Calculated properties

At the r2SCAN+rVV10 level, rhombohedral La8NS3Se4 (R-3m, No. 166) shows a volume of 25.8 Å³/atom.
According to DFT (r2SCAN), tetragonal Ba3O24Sr5Ti8 (P4/mmm, No. 123) has a volume of 12.2 Å³/atom.
At the r2SCAN+rVV10 level, Y6SnTe5 (C2/m) shows a volume of 29.2 Å³/atom.
According to DFT (r2SCAN), cubic AgBiPd2 (Fm-3m, No. 225) has a volume of 18.2 Å³/atom.
At the DFT (r2SCAN) level, Mg3Ag7Ga2 (I4/mmm) shows a volume of 17.3 Å³/atom.
At the DFT (r2SCAN) level, Hf3CoGa3 (C2/m) shows a volume of 17.2 Å³/atom.
According to r2SCAN+rVV10, orthorhombic BrC5O5Tc (Pnma, No. 62) has a volume of 16.4 Å³/atom.
According to r2SCAN+rVV10, (C3H6O)(Br2) (C2/c) has a volume of 12.8 Å³/atom. When it is measured, the volume is 13.71 Å³/atom (110 K, diffraction).
At the DFT (r2SCAN) level, Ce2AcNpO8 (Pmmm) shows a volume of 14.1 Å³/atom.
According to r2SCAN+U, monoclinic CuF6Ni2 (C2/m, No. 12) has a volume of 11.3 Å³/atom.
According to DFT (r2SCAN), orthorhombic CaGaY (Cmcm, No. 63) has a volume of 30.2 Å³/atom.
At the DFT (r2SCAN) level, tetragonal Ir2PdZr (P4/mmm, No. 123) shows a volume of 15.6 Å³/atom.
At the r2SCAN+rVV10 level, GeTe2 (Fdd2) shows a volume of 36.5 Å³/atom.
At the DFT (r2SCAN) level, tetragonal AsCoNb4 (P4/mcc, No. 124) shows a volume of 16.3 Å³/atom.
At the DFT (r2SCAN) level, Hf3MnRu4 (P4/mmm) shows a volume of 16.1 Å³/atom.
At the DFT (r2SCAN) level, hexagonal BIrMg (P6222, No. 180) shows a volume of 12.6 Å³/atom.
According to DFT (r2SCAN), LuRhSn (P-62m) has a volume of 20.0 Å³/atom.
At the DFT (r2SCAN) level, tetragonal AlAuTi2 (P4/mmm, No. 123) shows a volume of 16.3 Å³/atom.
At the DFT (r2SCAN) level, IrPdGe2 (P21/m) shows a volume of 15.9 Å³/atom.
According to r2SCAN+rVV10, rhombohedral CeRbSSe (R3m, No. 160) has a volume of 31.2 Å³/atom.
At the DFT (r2SCAN) level, tetragonal Ba2Cu3LuO6 (P4/mmm, No. 123) shows a volume of 14.5 Å³/atom. As measured, Ba2Cu3LuO6 (P4/mmm) has a volume of 14.55 Å³/atom (diffraction).
According to DFT (r2SCAN), La2Rh4CuSb3 (P-4m2) has a volume of 20.7 Å³/atom.
According to DFT (r2SCAN), monoclinic Ag2AlS6Ti2 (C2/m, No. 12) has a volume of 19.6 Å³/atom.
According to DFT (r2SCAN), orthorhombic Ca7N6V (Pbcn, No. 60) has a volume of 15.9 Å³/atom.
According to r2SCAN+rVV10, Cs3Eu4Cl12 (Im-3) has a volume of 35.6 Å³/atom.
At the DFT (r2SCAN) level, rhombohedral AgCd2IO6 (R3, No. 146) shows a volume of 13.5 Å³/atom.
At the DFT (r2SCAN) level, tetragonal AgGa4In3Sr2 (P-4m2, No. 115) shows a volume of 24.0 Å³/atom.
At the r2SCAN+rVV10 level, monoclinic CeNa3Pa2Se6 (C2/m, No. 12) shows a volume of 26.3 Å³/atom.
According to DFT (r2SCAN), monoclinic Ag3Mg2S6Sn (C2/m, No. 12) has a volume of 19.0 Å³/atom.
At the r2SCAN+U level, monoclinic AmMoO6Sr2 (P21/c, No. 14) shows a volume of 14.4 Å³/atom.
At the DFT (r2SCAN) level, tetragonal AlNbRh2 (P4/mmm, No. 123) shows a volume of 14.4 Å³/atom.
At the DFT (r2SCAN) level, Cu3NiS4 (I-42m) shows a volume of 17.1 Å³/atom.